## LaSbO3 (R3m)
r2SCANh results
calculated bandgap energy: 4.65 eV

## ZrMo2C (Cmmm), on the lattice of ZrTa2C
LDA results
calculated bandgap energy: 0.00 eV

## YPtAuAg (I-4m2), +1% uniaxial strain along [001]
MS-PBEl results
calculated bandgap energy: 0.00 eV

## TaN2F4 (P-1), on the lattice of VN2F4
r2SCAN+D3(BJ) results
calculated bandgap energy: 0.00 eV

## La2CuLiSi2 (Amm2)
GGA-PBEsol results
calculated bandgap energy: 0.00 eV

## ScCuSn (P63mc)
GGA-PBEsol results
calculated bandgap energy: 0.00 eV

## SnGe3S4 (Pm), -2.4% biaxial strain in the (001) plane
GW (G₀W₀@HSE06) results
calculated bandgap energy: 1.10 eV
lab value: Ge0.75Sn0.25S (Pnma): band gap = 1.4 eV (nanostructure, diffuse reflectance)

## Ba4SbTe2I (I4/mmm), on the lattice of Ba4SbTe2Br
GGA-PBEsol results
calculated bandgap energy: 0.40 eV